First-principles data

We ran DFT-PBEsol on Ag3SO4F in P-43m and found that its bulk modulus is 75 GPa.

When Ti2IrSi2 in P4/mbm is calculated with PET-OMat-S (machine-learned potential) (remark: without LO-TO splitting), the top optical phonon is 466 cm⁻¹.

We ran DFT-HSE06 on LiAg2SbS4 in I-4 (+0.5% uniaxial strain along [110]) (remark: without LO-TO splitting) and found that its top optical phonon is 366 cm⁻¹.

We ran optB86b-vdW on MgHg2Sn2Se5 in R3m (remark: doubtful: it includes the strain energy of another functional's geometry) and found that its energy of formation is -0.5 eV per atom.

We ran SevenNet-0 (machine-learned potential) on MgMoN2 in P63/mmc and found that its volume is 10 Å³ per atom. In the lab, it shows a volume of 9.68 Å³/atom (298 K, diffraction).

We ran B1WC on ordered InP0.8As0.2 in I-4m2 and found that its computed smallest direct gap is 0.975 eV.

We ran DFT-PBEsol on Ti8NbVCo2 in I4/mmm (+1% biaxial strain in the (001) plane) and found that its lattice constant a is 4.353 Å, its lattice constant c is 18.99 Å, its density is 5.951 g/cm³, its mean distance to the nearest neighbour is 2.639 Å, its shortest distance from Co to its first shell of neighbours is 2.580 Å and its longest distance from Co to its first shell of neighbours is 2.602 Å.

When Ca3SSe2 in P-3m1 is calculated with r2SCANh, the computed smallest direct gap is 4.032 eV.

We ran DFT-r2SCAN on Ga3BP4 in P-4m2 and found that its hole mass (harmonic mean over directions) is 0.241 m_e.

When SrCoO6Br in P312 (+0.5% uniaxial strain along [0001]) is calculated with DFT-r2SCAN, the lattice constant a is 4.870 Å, the lattice constant c is 5.468 Å, the density is 4.768 g/cm³, the mean distance to the nearest neighbour is 1.900 Å, the shortest distance from O to its first shell of neighbours is 1.818 Å and the longest distance from O to its first shell of neighbours is 1.872 Å.

We ran TASK on Na2ThBr2I4 in C2/m and found that its computed smallest direct gap is 4.030 eV.

We ran HISS on CuAl in Pm-3m (+2.4% biaxial strain in the (001) plane) (remark: without LO-TO splitting) and found that its top optical phonon is 250 cm⁻¹.

We ran DFT-PBEsol on Ir4Ga3Ge in P4/mmm and found that its elastic constant C33 is 300.6 GPa, its elastic constant C44 is 58.98 GPa, its Poisson's ratio (Hill average) is 0.363, its longitudinal speed of sound in a polycrystal is 4.646 km/s, its transverse speed of sound in a polycrystal is 2.153 km/s and its elastic Debye temperature is 300.1 K.

We ran MACE-MPA-0 (machine-learned potential) on B4NP3 in P3m1 (remark: without LO-TO splitting) and found that its top optical phonon is 780 cm⁻¹.

When B2 VRu is calculated with DFT-r2SCAN, the volume is 13 Å³ per atom. When it is measured, the volume is 13.50 Å³/atom (diffraction).

When chalcopyrite CuBSe2 (-4.5% biaxial strain in the (100) plane, other dimensions held) is calculated with HISS+SOC, the computed band gap is 2.3 eV.

We ran DFT-r2SCAN on Cd2HgSnS4 in Pmm2 (on the lattice of Cd2HgZnS4) and found that its computed smallest direct gap is 1.372 eV.

We ran rev-vdW-DF2 on NaTlSeTe in I2_12_12_1 (on the lattice of NaInSeTe) and found that its computed smallest direct gap is 0.629 eV.

When LiSrP in P-6m2 is calculated with SevenNet-l3i5 (machine-learned potential), the energy of formation is -0.9 eV per atom.

We ran r2SCAN+rVV10 on Sn3ZrSe8 in P-3m1 and found that its mean electron mass is 0.53 electron masses.

When Zr2Cr3Ir in R-3m (on the lattice of Zr2V3Ir) is calculated with DFT-PBEsol, the density of states within about 0.2 eV of the Fermi level is 1.229 states/eV per atom.

When SbGa3P2As2 in P3m1 (at 4 GPa) is calculated with DFT-HSE06, the volume is 23 Å³ per atom.

We ran DFT-HSE06 on Cd2AlBiO6 in R3 (remark: doubtful) and found that its hole mass (harmonic mean over directions) is 2.063 m_e.

We ran DFT-r2SCAN on MgPb2SSe2 in Cmc2_1 and found that its mean electron mass is 0.23 electron masses.